DFT results

BaSr3Mg2S4Br4 (Amm2) by PET-MAD-S 1.6 (machine-learned potential) -> volume 28 Å3/atom
tetragonal IrNi6Ag (No. 123) by HSE06 (remark: doubtful) -> volume 12 Å3/atom
monoclinic W3Se2S3Te (No. 8) by rev-vdW-DF2 -> volume 20 Å3/atom
triclinic VNi4Ga (No. 2) by HSE06 -> volume 11 Å3/atom
rhombohedral IrPdPtAgO6 (No. 146) by MS1 -> volume 12 Å3/atom
Mn3Si4 (I4/mmm) by MACE-MPA-0 (machine-learned potential) -> volume 11 Å3/atom
orthorhombic Zr2Ru3NiGe3 (No. 38) by r2SCAN -> volume 16 Å3/atom
orthorhombic PtAu5Cu6 (No. 71) by PET-OMat-S (machine-learned potential) -> volume 15 Å3/atom
Cs2ScAgF6 (Fm-3m) by HSE06 -> volume 19 Å3/atom
KNaLaNbO5 (P4/nmm) by PBEsol -> volume 15 Å3/atom [expt.: volume = 15.55 Å³/atom (diffraction)]
KSnFBr2 (P21/m) by HSE06+D3 -> volume 28 Å3/atom
ScCu2Si (Cmcm) by PET-MAD-S 1.6 (machine-learned potential) -> volume 14 Å3/atom